First-principles data

| Formula | Symmetry | System | measured | Method | Remark | Result |
|---|---|---|---|---|---|---|
| orthorhombic Sn3GeO8 | C222 | In-on-Sn substitution (site 2 of 2), on 1 of 9 sublattice sites | - | DFT (PBEsol) | - | net magnetic moment of the simulation cell (spin only) 1 μ_B; maximum site-projected spin moment 0.101 μ_B |
| tetragonal CaCuPtGe2 | I-4m2 | (1 0 0)-oriented surface, 8.4 Å thick layer | - | r2SCAN meta-GGA | - | work function φ 4.0 eV |
| tetragonal CaIn2Bi | P4/mmm | neutral Ca-on-Bi antisite defect, calculated in a cell of 32 atoms | - | vdW-DF-C09 | - | N(E) within ~0.4 eV of EF 0.459 states/eV per atom |
| orthorhombic Ca2CdO3 | Immm | (0 0 1)-oriented surface, 5.0 Å thick layer | - | DFT (PBEsol) | - | surface energy per unit area 1.7 J/m^2 |
| AgF | P63/mmc | - | AgF (Fm-3m): band gap 2.8 eV (4.8 K) | r2SCAN meta-GGA | - | computed VBM–CBM gap 0.2 eV |
| orthorhombic Rb2WClI2Br3 | Fmm2 | - | - | r2SCAN meta-GGA | - | mean nearest-neighbor distance dNN(I) 2.755 Å |
| monoclinic Ca3Ag2F8 | P2/m | (1 0 0)-oriented surface, 6.7 Å thick layer | - | r2SCAN meta-GGA | - | surface energy per unit area 0.3 J/m^2 |
| In8Te3Se4S | P3m1 | neutral Se vacancy (site 4 of 4), 48-atom cell, from the pure elements | - | BEEF-vdW | doubtful: it includes the strain energy of another functional's geometry | defect formation energy 2.0 eV |
| tetragonal MoCu | P4/mmm | - | - | HSE06 hybrid DFT | - | computed VBM–CBM gap 0.0 eV |
| trigonal ScHf3C2S2 | P3m1 | (11-20)-oriented surface, 8.4 Å thick layer | - | HSE06 hybrid DFT | - | work function φ 3.3 eV |
| BiInF6 | R-3 | - | - | PET-MAD-S 1.6 (machine-learned potential) | doubtful: it relaxed to a cell whose proportions differ from the given one's by over 8% | compression modulus 17 GPa |
| orthorhombic CdHg2Te3 | Cmc21 | - | - | DFT (PBEsol) | - | heat of formation -0.2 eV atom⁻¹ |
| SnGeTe2 | Pm | neutral Te vacancy (site 4 of 4), 32-atom cell, from the pure elements | - | HSE06 hybrid DFT | doubtful: it includes the strain energy of another functional's geometry | defect formation energy 1.7 eV |
| trigonal WTi2O6 | P-31m | (10-10)-oriented surface, 17.2 Å thick layer | - | r2SCAN meta-GGA | - | total magnetic moment per atom 0.2 μB/atom |
| orthorhombic Au4InSn2 | Pbam | (0 1 0)-oriented surface, 15.6 Å thick layer | - | DFT (PBEsol) | - | surface energy per unit area 0.7 J/m^2 |
| hexagonal TiNbGaC | P-6m2 | Ta-on-Nb substitution, on 1 of 8 sublattice sites | - | r2SCAN meta-GGA | - | substitutional energy 0.0 eV |
| TaSn3S8 | C2/m | - | - | r2SCAN+D3(BJ) | - | cell length a 13.37 Å; cell parameter along the b axis 3.578 Å; unit-cell edge length c 12.85 Å |
| tetragonal BaCaSb | P4/nmm | (0 0 1)-oriented surface, 17.6 Å thick layer | - | optB86b-vdW | - | N(E) within ~0.2 eV of EF 1.708 states/eV per atom |
| monoclinic Hf2TaS4Se2 | C2/m | - | - | r2SCAN+D3(BJ) | - | cell length a 18.58 Å; cell parameter along the b axis 3.564 Å; unit-cell edge length c 6.055 Å; volumetric mass density 6.826 g/cc; average nearest-neighbor distance ⟨dNN⟩ 2.526 Å; lattice parameter β (conventional cell) 90.66 degrees |
| monoclinic Mg2GeSi2O8 | C2/m | - | - | DFT (PBEsol) | - | average electron effective mass 0.42 m₀ |
| La9AlSn2 | P4/mmm | Sb substituting for Sn, 1 in 4 | - | r2SCAN meta-GGA | - | substitutional energy -0.6 eV |
| CaPd7 | Fm-3m | neutral Ca vacancy, 32-atom cell | - | DFT (PBEsol) | - | N(E) within ~0.4 eV of EF 1.232 states/eV per atom |
| cubic TiMn2Ge | Fm-3m | Mg-on-Ti substitution, on 1 of 8 sublattice sites | - | r2SCAN meta-GGA | doubtful | N(E) within ~0.4 eV of EF 0.518 states/eV per atom; spin polarization ratio near the Fermi energy -14.04 %; net magnetic moment of the simulation cell (spin only) 41.64 μ_B; maximum site-projected spin moment 3.375 μ_B |
| InAlTe2S | Cm | - | - | PBEsol+D3(BJ) | - | V/N 27 Å³ per atom |
| YPdNiIn | F-43m | - | - | MACE-MPA-0 (machine-learned potential) | without LO-TO splitting | highest Γ-point phonon frequency 160 1/cm |
| trigonal HfZrVS6 | P312 | two-dimensional crystal, 1 ML | - | rVV10 | - | work function φ 6.1 eV |
| Hf4SbAsP2 | P-6m2 | - | - | r2SCAN meta-GGA | - | cell length a 3.756 Å; unit-cell edge length c 12.84 Å; volumetric mass density 10.30 g/cc; average nearest-neighbor distance ⟨dNN⟩ 2.634 Å; min. internuclear distance 2.560 Å |
| tetragonal YAuO | P4/nmm | (1 0 0)-oriented surface, 9.5 Å thick layer | - | SG4 | doubtful: it includes the strain energy of another functional's geometry | surface energy per unit area 1.0 J/m^2 |
| AgHgPS4 | Pc | neutral P-on-Hg antisite, 28-atom cell | - | DFT (PBEsol) | - | average outward displacement of the defect's nearest neighbors -0.024 Å; maximum change in position of a host atom 0.376 Å |
| spinel Mg2VO4 | - | Cl-on-O substitution, on 1 of 16 sublattice sites | - | HSE06 hybrid DFT | doubtful: it includes the strain energy of another functional's geometry | substitutional energy 2.6 eV |
| tetragonal Pd5CuSe8 | I-4m2 | neutral Cu-on-Pd antisite defect (6-fold site), relative to the pure elements, supercell of 28 atoms | - | r2SCAN+D3(BJ)-ATM | doubtful: it includes the strain energy of another functional's geometry | defect formation energy 0.7 eV |
| orthorhombic Fe3CoPt2Ni2 | Pmmm | Al-on-Fe substitution (next to 4 Fe, 4 Ni and 4 Pt), on 1 of 12 sublattice sites | - | SevenNet-l3i5 (machine-learned potential) | - | substitutional energy -2.1 eV |